Calculations on BiMnO3 (C2/c) with r2SCAN+U yield a calculated minimum vertical gap between the valence and conduction bands of 0.29 eV. Experimentally, it has a band gap of 0.9 eV (monoclinic distorted perovskite, powder, soft X-ray emission and absorption).

Calculations on HfFeAs2 (P4/nmm) with r2SCAN+rVV10 (remark: the magnetic order is undecided) yield a magnetic moment of 0.00 μB/atom.

With PBEsol+DMFT at 600 K, paramagnetic, we obtain for vanadium monosulfide (No. 194) a largest DMFT instantaneous on-site magnetic moment (z component) of 2.96 μ_B, a DMFT long-time local moment along one axis in the paramagnetic state, maximum over sites of 2.79 μ_B and a DMFT band gap in the paramagnetic phase of 0.5 eV.

With r2SCAN+U, we obtain for CuNi2CrO6 (No. 11) an energy of the lowest non-ferromagnetic order relative to the ferromagnetic state of -36.7 meV per magnetic atom.

Calculations on zinc blende silicon carbide with r²SCAN yield a shear modulus of elasticity of 203 GPa and a tensile modulus of 470 GPa. As measured, SiC (F-43m) has a shear modulus of 192 GPa (zinc blende (3C, beta), quoted earlier experiment) and a Young's modulus of 420 GPa (β).

With r²SCAN, we obtain for MgZnBeO3 (No. 33) a mass density of 4.13 g cm⁻³, an energy relative to competing phases of 61 meV/atom and an atomisation energy per atom of 5.05 eV/atom.

Calculations on K2Ba3Pd4O8 (Pm) with HSE06 yield a calculated minimum vertical gap between the valence and conduction bands of 3.33 eV.

With r²SCAN, we obtain for ScOs2BC2 (No. 194) a ΔE_f of -0.12 eV/atom.

Calculations on Cr2PoTe2 (No. 15) with r2SCAN with spin-orbit coupling, self-consistent yield a self-consistent r2SCAN magnetocrystalline anisotropy constant K of 2.52 MJ/m³ and a MCA energy per magnetic atom calculated self-consistently with r²SCAN of 1.044 meV.

Calculations on the (112) surface of WTc2O7 (I-4m2) with r²SCAN yield an E_surf of 0.87 J/m^2.

Calculations on RhZrTe4 (No. 13) with r2SCAN+rVV10 yield a ΔE_f of -0.68 eV/atom.

Calculations on Sn5Te4 (No. 156) with r2SCAN+rVV10 yield a mass density of 6.33 g cm⁻³, an energy relative to competing phases of 12 meV/atom, an atomisation energy per atom of 3.28 eV/atom and an electronic DOS g(E_F) of 0.03 per eV per atom.